zincblende ZnS, (110) surface plane, 9.5 Å thick by PBEsol -> electron affinity 3.64 eV [expt.: electron affinity = 3.8 eV ((110) face, photoemission ionisation energy minus band gap)]
GeCrTe3, scandium substituting for chromium in a sheet, 1 out of 6 by PBE -> electron affinity 4.61 eV
ordered In0.5Ga0.5Se (P-3m1, trigonal), two-dimensional crystal, layer count 3 by PBE0@PBE (remark: doubtful) -> electron affinity 3.95 eV
ZrSnS4 (P2/m), sheet, 2 layers by LDA -> electron affinity 6.61 eV
Ga5As2Sb3, (100) film, about 8 Å thick ({110} on the underlying cubic axes) by HSE06 -> electron affinity 3.73 eV
Al2NP (P3m1, trigonal), (11-20) surface plane, 5.2 Å thick by PBEsol -> electron affinity 4.06 eV
BiSb5Se9, two-dimensional crystal by optB88-vdW -> electron affinity 5.08 eV
Ga3ScAl2N6 (P31m, trigonal), (10-10) surface plane, 9.7 Å thick by PBEsol -> electron affinity 3.72 eV